the study of a defect (r2SCAN+rVV10, against HSE06's band edges) run on SnThI6 [P-31c], indium substituting for tin (In_Sn) finished: energy of formation of the defect with the Fermi energy at the gap centre, in the growth limit that favours it = 0.18 eV, luminescence peak position = 1.45 eV, classical capture barrier = 0.92 eV
r2SCAN+rVV10 run on LiHS(001) slab [P4/nmm] finished: valence band maximum below the vacuum level = 5.41 eV
r2SCAN run on Cu3GeS3Cl [R3m] finished: mass density = 4.22 g cm⁻³, signed distance to the hull of all other phases (positive above) = 55 meV per atom
HSE06 run on InBO2 [Cmc21] finished: calculated band-gap energy = 1.76 eV
r2SCAN run on MgAu8 [C2/m], (001) surface finished: workfunction = 5.20 eV
r2SCAN+rVV10 run on AlCuTe2 [P-4m2] finished: enthalpy of formation = -0.39 eV/atom
HSE06 defect energies with mass action run on WS2 with 30% MoS2, doped with 10^20.7 cm⁻³ Ta, grown at 1100 °C with anion share 0.75 and 10^−2 bar of hydrogen, annealed at 500 °C (remark: hydrogen from H2 or its compound with the anion, whichever gives it the lower chemical potential; in holes, at the solubility limit) finished: log₁₀(doping limit/cm⁻³) = 20.76
r2SCAN run on α-Dy2S3 finished: mass density = 6.52 g cm⁻³, signed distance to the hull of all other phases (positive above) = 7 meV per atom [experiment: density 6.5 g/cm³ (type A)]
r2SCAN+rVV10 run on AlCu3Tl2Se4(001) slab [P42/mcm] finished: semilocal ionization energy = 3.51 eV, EA (semi-local DFT) = 2.72 eV
r2SCAN+rVV10 run on Ti2Sr2As2H3 [I4/mmm] finished: enthalpy of formation = -0.97 eV/atom
r2SCAN run on Ir2KAs2 [I4/mmm] finished: V/N = 21.7 Å3/atom
r2SCAN+rVV10 run on PbSn2O6 [P42/mnm] finished: enthalpy of formation = -1.64 eV/atom
HSE06+D3 run on ZnCu2GeO4 [P2/m], spin-paired calculation finished: calculated direct band gap = 2.40 eV, mass density = 6.32 g cm⁻³
VASP (PBEsol with hybrid band edges) run on B-doped Si with a doping level of 10^19.4 cm⁻³ and a growth temperature of 1200 °C finished: log10 of the hole concentration in cm⁻³ = 19.40, decimal logarithm of the solubility in atoms per cubic centimetre = 19.95, supersaturation Δμ = -0.278 eV
r2SCAN run on Hg2SCl2 [I-42d] finished: V/N = 24.4 Å3/atom
r2SCAN run on BN: monolayer hexagonal BN with 1 C and 1 O added, and 3 B removed, structure 38be5b finished: relative energy (starting structure = 0) = -10.25 eV
r2SCAN run on Bi4K3Te8 [P-3m1] finished: net magnetic moment μ = 0.00 μB/atom
r2SCAN run on delafossite AgCoO2 [R-3m], (01-12) surface, no spin finished: valence band maximum below the vacuum level = 4.78 eV
r2SCAN run on Zr3N4 [C2/m] finished: V/N = 13.6 Å3/atom [experiment: Zr3N4 (I-43d): volume 10.94 Å³/atom (diffraction)]
PBE run on CaLiNaI4 [P2/m] finished: V/N = 36.7 Å3/atom
VASP (PBE+U) run on Ga18In18N36 (4 nm thick) with Sr-O defects finished: energy level above the valence-band maximum (VBM) = 0.3481 eV, η_int at 1000 A/cm² = 36.1 %
vdW-DF3-opt2 run on alpha-TiNI finished: V/N = 20.6 Å3/atom [experiment: volume 20.68 Å³/atom (diffraction)]
r2SCAN run on GaTi2C MAX phase [P63/mmc] finished: mass density = 5.41 g cm⁻³, signed distance to the hull of all other phases (positive above) = -18 meV per atom, E_coh = 5.81 eV/atom, density of states at the Fermi level = 0.31 per eV per atom
r2SCAN run on BaPdAl [I41md], (101) surface finished: surface energy per unit area = 0.62 J/m^2